Simulation summary

[HSE12s] MgLa2P2 in P4/mbm: computed band gap = 0.00 eV
[HSE03] TaVMo2O11 in R3m, no. 160, two-dimensional structure, 2 layers: computed band gap = 1.81 eV
[hybrid DFT (HSE06)] Ag2BiSbSe4 (110) surface in Imma, no. 74, 14.3 Å film: computed band gap = 0.77 eV
[hybrid DFT (HSE06)] GaMoO4F (100) surface in P4/nmm, no. 129, 16.9 Å film: computed band gap = 4.51 eV
[DFT (LDA)] MgSn2Sb2 (100) surface in Cmc2_1, no. 36, 4.7 Å film: computed band gap = 0.32 eV
[DFT (r2SCAN)] Ca2Al3 (100) surface in Fdd2, no. 43, 12.7 Å film: computed band gap = 0.00 eV
[hybrid DFT (HSE06)] Mg2Pd5Al in Pbam, (100) surface, 5.4 Å film: computed band gap = 0.00 eV
[MS0] HfZr2CN2 (100) surface in I4/mmm, no. 139, 9.7 Å film: computed band gap = 0.00 eV
[PBEsol+DMFT] Mg3La4Co2 (110) surface in P2/m, no. 10, 6.6 Å film: computed band gap = 0.00 eV
[hybrid DFT (HSE06)] IrRh2Ni2Al5 (11-20) surface in R3m, no. 160, 8.3 Å film: computed band gap = 0.00 eV
[BEEF-vdW] half-Heusler TiRhSb (110) surface, 4.3 Å film: computed band gap = 0.23 eV
[hybrid DFT (HSE06)] U2Co2In (100) surface in P4/mbm, no. 127, 3.7 Å film: computed band gap = 0.00 eV
[HISS] PdSn (10-10) surface in P6_3/mmc, no. 194, 10.6 Å film: computed band gap = 0.00 eV; vs measured: bulk PdSn (B31, Pnma): band gap = 0 eV (a metal, no gap)
[hybrid DFT (HSE06)] VWFe2 in P4/mmm, no. 123: computed band gap = 0.00 eV
[DFT (PBEsol)] Zr5Te4 (001) surface in I4/m, no. 87, 7.6 Å film: computed band gap = 0.00 eV
[MS-B86bl] In2SeS in P6_3mc, no. 186, two-dimensional structure, 1 layer: computed band gap = 2.01 eV
[DFT (PBEsol)] SrAg3Ga in I4mm, no. 107: computed band gap = 0.00 eV
[SG4] CaLa2ZrO6 in P2_1/c, no. 14: computed band gap = 4.25 eV
[HSEsol] MgGeF4 in P1, no. 1, two-dimensional structure, 1 layer: computed band gap = 6.74 eV
[hybrid DFT (HSE06)] Cd5Se3Te2 (010) surface in R3m, no. 160, 8.8 Å film: computed band gap = 2.12 eV; vs measured: CdSe0.6Te0.4 (hexagonal, P63mc): band gap = 1.55 eV (film, optical absorption)
[vdW-DF-cx] CaAuIn2 in Cmcm: computed band gap = 0.00 eV; vs measured: band gap = 0 eV (metallic, no gap)
[hybrid DFT (HSE06)] KIrF6 in R-3m, no. 166: computed band gap = 1.88 eV
[r²SCAN+D3(BJ)] MgSnAt4 in C2/m, no. 12, two-dimensional structure, 1 layer: computed band gap = 2.09 eV
[RS-DDH] hexagonal La2O3 in P-3m1: computed band gap = 5.83 eV; vs measured: band gap = 5.5 eV (optical edge)
[HSEsol] MnFeS2 in P-4m2, no. 115, two-dimensional structure, 2 layers: computed band gap = 0.00 eV
[vdW-DF2] Nb4VMn5 (110) surface in P4/mmm, no. 123, 8.5 Å film (remark: doubtful): computed band gap = 0.00 eV
[hybrid DFT (HSE06)] Sr3CaPt2Cu2Al8 in Cm, no. 8: computed band gap = 0.00 eV
[DFT (r2SCAN)] AgInSTe (010) surface in Cc, no. 9, 8.6 Å film: computed band gap = 1.52 eV
[DFT (PBEsol)] Ag3AuIn4O8 in R-3m, no. 166: computed band gap = 0.45 eV
[hybrid DFT (HSE06)] Pt2ZnGa2 in P4/mbm, (100) surface, 13.9 Å film: computed band gap = 0.00 eV
[HISS] Ti2Co3Ge in P63/mmc, (10-10) surface, 4.2 Å film: computed band gap = 0.00 eV
[PBEsol+DMFT] YVGe (100) surface in P4/nmm, no. 129, 5.8 Å film: computed band gap = 0.00 eV